DFT results

Compound  Symmetry  Case  Method  Remark  Result  experimental value
Rb2SiF6  Fm-3m, No. 225  substitutional Cl impurity at the F site, 1 in 24  r2SCAN  doubtful  lattice constant a 8.479 Å; mean distance from the doped site to its nearest neighbour 2.252 Å  -
TaSiC2  P3m1, No. 156  (11-20) surface plane, 8.0 Å film  r2SCAN  -  electron affinity 4.10 eV  -
Pt2CuAl6  I4/mmm  (100) surface, 4.2 Å film  SevenNet-0 (machine-learned potential)  -  surface energy 1.14 J/m2  -
InGa4P3As2  Cm, No. 8  (010) surface plane, 4.0 Å film  PBEsol  -  ionization potential 5.38 eV  -
Heusler TiCo2Sn  Fm-3m, No. 225  -  LDA  -  mean Fermi velocity 3.021 10⁵ m/s; largest spin moment on one atom 1.070 μB  ordered moment = 1.03 μB (for Co, Moment per Co)
zircon-type ZrSiO4  -  (110) surface plane, 7.0 Å film  PBEsol  -  mean distance to the nearest neighbour 1.725 Å; distance between the film's outermost nuclei 6.556 Å; shortest distance between two atoms 1.632 Å  -
Cd2HgZnTe4  P3m1, No. 156  neutral Hg-on-Cd antisite (site 2 of 2), 32-atom cell, from the pure elements  r2SCAN  -  formation energy 0.77 eV  -
Zr3C2  R3m  -  LDA  doubtful: the average over energy may be far from the value at the Fermi level itself, and can even change the other way  density of states within about 0.4 eV of the Fermi level 0.457 states/eV per atom  -
YCBr  C2/m, No. 12  -  PBE+D3(BJ)  -  volume 21.2 Å³/atom  -
Ag5Pb2O6  P-31m  As substituting for Pb, 25% As  PBE  -  density of states within about 0.4 eV of the Fermi level 0.096 states/eV per atom  -
CdZnSe2  P3m1, No. 156  (11-20) surface plane, 8.3 Å film  LDA  -  surface energy 0.38 J/m2  -
Ga2AsSb  R3m, No. 160  (11-20) surface plane, 4.2 Å film  PBEsol  -  ionization potential 5.02 eV  -
YAl3O6  R3  neutral O vacancy (4-fold site), 40-atom cell, from the pure elements  SevenNet-0 (machine-learned potential)  -  formation energy 7.16 eV  -
CoGa3  P42/mnm  -  PBE  -  formation energy -0.27 eV/atom  formation enthalpy = -117.6 kJ/mol, or -0.3047 eV/atom (powder, 298 K, direct synthesis calorimetry)
TlInP2  R3m, No. 160  -  PBE  doubtful  elastic constant C44 23.74 GPa; Poisson's ratio (Hill average) 0.281; longitudinal speed of sound in a polycrystal 3.916 km/s; transverse speed of sound in a polycrystal 2.161 km/s; elastic Debye temperature 237.5 K  -
MgZnO2  P3m1, No. 156  -  BLYP  -  calculated band gap 1.91 eV  MgZnO2 (alloy, P63mc): band gap = 4.5 eV (film)
Mg2Zn3Te5  R3m  (010) surface, 4.4 Å film  PBEsol  -  electron affinity 3.00 eV  -
CoFe  P-6m2, No. 187  (11-20) surface plane, 6.1 Å film  PBE  doubtful  surface energy 3.36 J/m2  -
Pt2GeSi  Pmc2_1, No. 26  (010) surface plane, 6.0 Å film  PBEsol  -  work function 4.81 eV  -
Sn2AsBr  Pmn2_1, No. 31  freestanding sheet, 2 layers  LDA  -  electron affinity 5.01 eV  -
Ti5CN4  Immm, No. 71  -  PET-OMat-S (machine-learned potential)  -  lowest optical phonon at the zone centre (negative if imaginary) 140.2 cm⁻¹  -
half-Heusler LiMgBi  -  neutral Mg monovacancy, 24-atom cell, from the pure elements  MACE-MPA-0 (machine-learned potential)  -  formation energy 1.00 eV  -
FeCoPd  I4mm, No. 107  -  PBE  -  magnetic moment 1.66 μB/atom  -
Li  Im-3m, No. 229  (110) surface plane, 7.3 Å film  PBE  -  work function 3.34 eV  Li (bcc, Im-3m): work function = 2.9 eV (polycrystal, field emission)